Simulation summary

Calculations on SrGeS2 (R-3m) with GW (G₀W₀@PBE) yield a theoretical energy gap of 2.31 eV. Calculations on FePd2Cu (P4/mmm) (+1.5% strain along [001], no Poisson relaxation) with r2SCAN+rVV10 yield a theoretical energy gap of 0.00 eV. With HSE06, we obtain for YCuTe2 (P2/m) a theoretical energy gap of 0.79 eV. In experiments on YCuTe2 (low-temperature trigonal, P-3m1), the band gap is 0.6 eV (ceramic). Calculations on Cs2CaH2F2 (I4/mmm) (at 2 GPa) with optB88-vdW yield a theoretical energy gap of 3.62 eV. With TASK, we obtain for ScAgSe2 (C2/m) a theoretical energy gap of 1.44 eV. With LDA, we obtain for InGa2Al3Sb6 (P3m1) (+1% biaxial strain in the (11-20) plane) a theoretical energy gap of 0.00 eV. With HSE06, we obtain for AlB2N3 (Cmc21) (+3% biaxial strain in the (001) plane, other dimensions held) a theoretical energy gap of 5.58 eV. Calculations on Ti2GeO6 (P-31m) with PBEsol+U yield a theoretical energy gap of 1.52 eV. Calculations on zinc-blende ZnSe (F-43m) (+1% biaxial strain in the (110) plane) with PBEsol+D3 yield a theoretical energy gap of 0.97 eV. As measured, unstrained ZnSe (F-43m) has a band gap of 2.67 eV (300 K, direct). With RS-DDH+SOC, we obtain for Ag2SiTeO6 (R3) a theoretical energy gap of 3.12 eV. With PBEsol+DMFT, we obtain for NbCrC2 (P4/mmm) a theoretical energy gap of 0.00 eV. With LAK, we obtain for CaAuAg (Imm2) a theoretical energy gap of 0.00 eV.